[r²SCAN] intermetallic PdPb2 (#140), +3% biaxial strain in the (001) plane: electronic density of states near the Fermi level (within about 0.2 eV) = 0.517 states/eV per atom, energy difference ΔE with respect to the unstrained lattice = 14.53 meV/atom, mean biaxial stress (tension positive) = 3.139 GPa
[revPBE+SOC] intermetallic Au3Cu3Sn2 (#187), +2% biaxial strain in the (0001) plane: electronic density of states near the Fermi level (within about 0.2 eV) = 0.288 states/eV per atom
[optB86b-vdW] rubidium bismuth ruthenium oxide (RbBiRu2O6) (#123): electronic density of states near the Fermi level (within about 0.2 eV) = 0.511 states/eV per atom
[PBEsol] SnGeSe4, sheet, on the lattice of SnGeS4: electronic density of states near the Fermi level (within about 0.2 eV) = 0.245 states/eV per atom
[r²SCAN] hexagonal close-packed elemental manganese: electronic density of states near the Fermi level (within about 0.2 eV) = 1.322 states/eV per atom, mean Fermi velocity ⟨vF⟩ = 3.199 10⁵ m/s
[PBEsol] tin bismuth niobium oxide (Sn2BiNbO6) (#123): electronic density of states near the Fermi level (within about 0.2 eV) = 0.252 states/eV per atom
[PBE] GeSiTiZr (#47): electronic density of states near the Fermi level (within about 0.2 eV) = 0.540 states/eV per atom, mean Fermi velocity ⟨vF⟩ = 3.698 10⁵ m/s
[PBEsol] BaAl4Si3 (P4/mmm): electronic density of states near the Fermi level (within about 0.2 eV) = 0.394 states/eV per atom
[r²SCAN] lead copper cadmium oxide (Pb2CuCdO4) (#123): electronic density of states near the Fermi level (within about 0.2 eV) = 0.103 states/eV per atom
[LDA] HfSe2Te, sheet: electronic density of states near the Fermi level (within about 0.2 eV) = 0.117 states/eV per atom
[PBE] intermetallic Ta2WOs (#225): electronic density of states near the Fermi level (within about 0.2 eV) = 0.268 states/eV per atom, mean Fermi velocity ⟨vF⟩ = 4.594 10⁵ m/s, VRH shear modulus G = 134.1 GPa, modulus of elasticity (Hill average) = 345.6 GPa, C11 = 488.6 GPa, C12 = 165.2 GPa
[PBEsol] tantalum niobium carbide (Ta2Nb4C3) (#164), +1.5% uniaxial strain along [1-100], other dimensions held (remark: doubtful): electronic density of states near the Fermi level (within about 0.2 eV) = 0.353 states/eV per atom
[r2SCAN+D4] intermetallic AgIn (#123), +1.2% biaxial strain in the (001) plane: electronic density of states near the Fermi level (within about 0.2 eV) = 0.328 states/eV per atom, mean Fermi velocity ⟨vF⟩ = 12.16 10⁵ m/s, energy difference ΔE with respect to the unstrained lattice = 2.035 meV/atom, mean biaxial stress (tension positive) = 1.334 GPa
[PBE] cubic Laves phase Co2Ta: electronic density of states near the Fermi level (within about 0.2 eV) = 1.422 states/eV per atom, spin polarization around the Fermi energy = -20.34 %, max. atomic spin moment ms = 0.337 μB
[PBEsol] ordered Pt3Sb0.5P0.5 (#107): electronic density of states near the Fermi level (within about 0.2 eV) = 0.397 states/eV per atom
[r2SCAN+rVV10] body-centered tetragonal indium metal, at 8 GPa: electronic density of states near the Fermi level (within about 0.2 eV) = 0.393 states/eV per atom, mean Fermi velocity ⟨vF⟩ = 16.66 10⁵ m/s, free-carrier plasma energy averaged over all directions = 11.80 eV, intraband plasma energy for polarisation parallel to the basal plane = 11.77 eV, Drude ħω_p (c-axis component) = 11.85 eV, ρ0λ averaged over transport directions = 6.264 10⁻¹⁶ Ω m² [measured: In (I4/mmm) at ambient pressure: plasma energy = 10.9 eV (unrestricted Drude plus two-Lorentz fit)]
[PBEsol] strontium calcium ruthenium oxide (SrCaRu2O6) (#44), +2% uniaxial strain along [100], other dimensions held: electronic density of states near the Fermi level (within about 0.2 eV) = 0.541 states/eV per atom, spin polarization around the Fermi energy = -25.85 %, max. atomic spin moment ms = 1.252 μB, energy difference ΔE with respect to the unstrained lattice = 3.482 meV/atom, tension-positive uniaxial stress = 5.245 GPa
[rev-vdW-DF2] CoV2Se4 (C2/m), -1% uniaxial strain along [100]: electronic density of states near the Fermi level (within about 0.2 eV) = 0.739 states/eV per atom
[PBEsol] A15 Ti3Ir (Pm-3n): electronic density of states near the Fermi level (within about 0.2 eV) = 1.380 states/eV per atom
[WC] copper cadmium tin oxide (Cu2CdSnO4) (#164), +3.6% biaxial strain in the (0001) plane: electronic density of states near the Fermi level (within about 0.2 eV) = 0.595 states/eV per atom, max. atomic spin moment ms = 0.000 μB
[PW91] intermetallic Pt2CuIn (#123), +1% uniaxial strain along [100]: electronic density of states near the Fermi level (within about 0.2 eV) = 0.268 states/eV per atom
[LDA+U] manganese lead fluoride (MnPbF6) (#123), on the lattice of HgPbF6: electronic density of states near the Fermi level (within about 0.2 eV) = 0.301 states/eV per atom, spin polarization around the Fermi energy = 34.91 %, max. atomic spin moment ms = 3.741 μB
[PBEsol] CsLiAu2 (P4/mmm), at 2 GPa (remark: doubtful): electronic density of states near the Fermi level (within about 0.2 eV) = 0.117 states/eV per atom
[LDA] lead titanium molybdenum oxide (Pb2TiMoO6) (#225): electronic density of states near the Fermi level (within about 0.2 eV) = 0.405 states/eV per atom
[LDA] alpha′-Ag3In (#221): electronic density of states near the Fermi level (within about 0.2 eV) = 0.284 states/eV per atom, mean Fermi velocity ⟨vF⟩ = 12.51 10⁵ m/s
[PBE] diruthenium trioxide (Ru2O3) (#167): electronic density of states near the Fermi level (within about 0.2 eV) = 0.632 states/eV per atom
[WC] zirconium niobium nitride (Zr2NbN3) (#71), on the lattice of Ti2NbN3: electronic density of states near the Fermi level (within about 0.2 eV) = 0.313 states/eV per atom
[LDA] Ga4Sb3As (P-43m), +2% uniaxial strain along [001]: electronic density of states near the Fermi level (within about 0.2 eV) = 0.024 states/eV per atom, energy difference ΔE with respect to the unstrained lattice = 2.181 meV/atom, tension-positive uniaxial stress = 1.360 GPa
[PBEsol] GeSi5W3 (#8), +4.5% shear strain between [001] and [010] (remark: doubtful): electronic density of states near the Fermi level (within about 0.2 eV) = 0.124 states/eV per atom
[PBE] hafnium niobium carbide (HfNbC2) (#166): electronic density of states near the Fermi level (within about 0.2 eV) = 0.321 states/eV per atom, mean Fermi velocity ⟨vF⟩ = 6.315 10⁵ m/s, free-carrier plasma energy averaged over all directions = 5.637 eV, intraband plasma energy for polarisation parallel to the basal plane = 5.521 eV, Drude ħω_p (c-axis component) = 5.863 eV, ρ0λ averaged over transport directions = 10.70 10⁻¹⁶ Ω m²
[r²SCAN] NbSiC2 (P63mc): electronic density of states near the Fermi level (within about 0.2 eV) = 0.415 states/eV per atom
[PBE] intermetallic Ga5Bi (#166): electronic density of states near the Fermi level (within about 0.2 eV) = 0.421 states/eV per atom